First-principles data

hexagonal Mg3SeTe2 [P6_3mc]; SevenNet-l3i5 (machine-learned potential); volume 31.8 Å³/atom
trigonal PbSiGe2 [P3m1], pressure: 3 GPa; PET-MAD-S 1.6 (machine-learned potential); volume 25.1 Å³/atom
Ga2AlAsSb2 [P3m1], +1.5% biaxial strain in the (0001) plane; DFT (r2SCAN); volume 27.6 Å³/atom
trirutile zinc tantalate; SevenNet-l3i5 (machine-learned potential); volume 11.9 Å³/atom [observed: ZnTa2O6 (Pbcn): volume 11.32 Å³/atom (diffraction)]
hexagonal Mo2CoNiP2 [P-62m]; SevenNet-0 (machine-learned potential); volume 12.2 Å³/atom
trigonal Hf2ZrSe6 [P-3m1], biaxially strained by -0.8% in the (0001) plane; PBE+D3(BJ); volume 23.9 Å³/atom
trigonal CrNiTe2 [P-3m1], uniaxial [11-20] strain of +1.5%; DFT (PBEsol); volume 19.0 Å³/atom
cubic K2ZnZrO4 [F-43m], pressure: 3 GPa; PBEsol+U; volume 19.9 Å³/atom
BiSbSe3 [Cm]; PBE+D3(BJ); volume 26.8 Å³/atom
tetragonal La2ScAlO6 [P4/mmm]; DFT-LDA; volume 11.6 Å³/atom
trigonal Ga5AlAs6 [P3m1]; PET-MAD-S 1.6 (machine-learned potential); volume 22.9 Å³/atom
NbWTi2O8 [Cm], -0.5% biaxial strain in the (001) plane; CHGNet 0.3.0 (machine-learned potential); volume 13.4 Å³/atom
hexagonal MgHfSi [P6_3/mmc]; MACE-MPA-0 (machine-learned potential); volume 17.5 Å³/atom
monoclinic TaNb3S8 [P2/m]; GFN1-xTB (tight binding) (remark: doubtful: this method may have relaxed the cell to another structure than the given one); volume 16.4 Å³/atom
fluorite-type SrCl2 [Fm-3m]; DFT (r2SCAN); volume 28.6 Å³/atom [observed: volume 28.30 Å³/atom (diffraction)]
trigonal Cd2AsCl [P3m1], uniaxial [0001] strain of -2%; PW91; volume 30.6 Å³/atom